Computed values

mBJ gives Ca2CdPBi in #36 (-2.25% strain applied along the [100] axis) a calculated bandgap of 0.5 eV.
HSE06 predicts that Y2SiCrO8 in #82 (under 2 GPa pressure) has a calculated bandgap of 2.0 eV.
HISS+SOC predicts that TaP in #109 (-0.8% strain applied along the [110] axis) has a calculated bandgap of 0.0 eV. When unstrained TaP (I41md) is measured, the band gap is 0 eV (metallic, no gap).
HSE06 gives CuSrGe3 in #107 (constrained to the SrPdGe3 lattice) a calculated bandgap of 0.0 eV.
PBEsol predicts that Co6Zr5Sc in #71 (ferromagnetic order) has a calculated bandgap of 0.0 eV.
PBEsol gives Ru4RhHf5 in #123 ((001) biaxial strain, ε∥ = +2%, ε⊥ = 0) a calculated bandgap of 0.0 eV.
HSE03 gives Co2Ag2Ni in I4mm a calculated bandgap of 0.0 eV.
HSE06 predicts that CsNaMgPb in Ama2 (+0.75% uniaxial strain along [001]) has a calculated bandgap of 0.0 eV.
TM predicts that InFe in #191 (all spins aligned parallel) has a calculated bandgap of 0.0 eV.
GW (G0W0 from HSE06) gives WLiCsO4 in #82 a calculated bandgap of 7.4 eV.
LDA predicts that InNaO2 in #166 has a calculated bandgap of 2.1 eV. When it is measured, the band gap is 3.9 eV (powder).
r²SCAN gives AlCuF6 in #148 a calculated bandgap of 1.9 eV.
HISS predicts that Ni8Co4Fe in #12 (under 8 GPa pressure) has a calculated bandgap of 0.0 eV.
HSE06+D3(BJ) gives XeC2O4F2 in C2/m (-1.5% biaxial strain in the (100) plane) a calculated bandgap of 5.5 eV.
r²SCAN gives VAsSiO in #51 a calculated bandgap of 0.0 eV.
PBEsol gives Hf5IrIn4 in P4/mmm a calculated bandgap of 0.0 eV.
HSE06 gives CoB in #141 (+1% biaxial strain parallel to (001)) a calculated bandgap of 0.0 eV. When unstrained CoB (Pnma) is measured, the band gap is 0 eV (a metal, no gap).
HSE06 predicts that sulvanite-type TaCu3S4 in #215 has a calculated bandgap of 2.9 eV. Experiment gives TaCu3S4 (P-43m) a band gap of 2.75 eV (powder, optical measurement).
WC gives NiPd2PtGe4 in #6 (+1.5% strain applied along the [001] axis) a calculated bandgap of 0.0 eV.
r2SCAN+D3(BJ) gives Bi4Au3AgO8 in #166 a calculated bandgap of 0.8 eV.
PBE0 predicts that C50H60N4S2 in #2 (under 4 GPa pressure) has a calculated bandgap of 1.8 eV.
TASK predicts that InCaI3 in #160 has a calculated bandgap of 4.8 eV.
revPBE0 gives beta-cristobalite SiO2 in #122 ([100], [001] shear strain component = +4.5%) a calculated bandgap of 8.3 eV. Measurements on unstrained SiO2 (phase not stated) find a band gap of 9.0 eV (300 K).
r²SCAN predicts that rosiaite-type NiSb2O6 (under 3 GPa pressure) has a calculated bandgap of 2.0 eV. Experiment gives NiSb2O6 (tetragonal trirutile, P42/mnm) a band gap of 3.2 eV (powder, nanostructure, UV-vis absorption).